Calculated properties

formula & theory & remark & top zone-centre optical mode [1/cm] & experiment \\
\hline
rock-salt HLi & PBE & without LO-TO splitting & 588 & highest zone-centre phonon 592.4 cm⁻¹ \\